Calculations on InB₄N₅ (space group I4̄m2) with SG4 yield a computed energy band gap of 1.41 eV.

With PET-OMat-S (machine-learned potential), we obtain for Sc₂Te₂Se (space group Cc) a minimum optical phonon frequency ω_min at the Γ point (imaginary modes negative) of 52.99 cm^-1.

Calculations on In₂Na₂S₃Se (space group C2) with rev-vdW-DF2 yield a computed energy band gap of 1.78 eV. Measurements on NaInS1.5Se0.5 (alloy, R-3m) find a band gap of 2.89 eV (optical reflectance).

Calculations on MoZnO₄ (space group P2/c) (+3% uniaxial deformation along [001]) with MACE-MPA-0 (machine-learned potential) yield a volume of 11.6 Å3/atom. Experiment gives unstrained MoZnO4 (P-1) a volume of 14.27 Å³/atom (diffraction).

With GGA-PBEsol, we obtain for BiCuO2 (space group P63/mmc) (remark: doubtful: the gap is so narrow that the bands may be inverted) an electron band mass of 0.39 m0.

Calculations on zinc-blende ZnSe (space group F-43m) (+3% uniaxial strain along [001]) with SOGGA yield a strain energy per atom of 3.067 meV/atom and a uniaxial stress σ (positive in tension) of 1.546 GPa.

With GGA-PBEsol, we obtain for Ga₂Ni₃Mn (space group P3̄m1) (+1.5% isotropic strain within the (0001) plane) an electronic DOS in a window of about ±0.2 eV centered on the Fermi energy of 0.606 states/eV per atom, a spin polarization near the Fermi level of -27.34 %, a largest single-site spin moment (m_max) of 3.325 μ_B, a strain energy per atom of 6.072 meV/atom and a mean in-plane normal stress in the tension-positive convention of 5.332 GPa.

Calculations on Sn₃Ge₅ (space group Cm) with MACE-MPA-0 (machine-learned potential) yield a minimum optical phonon frequency ω_min at the Γ point (imaginary modes negative) of 47.16 cm^-1.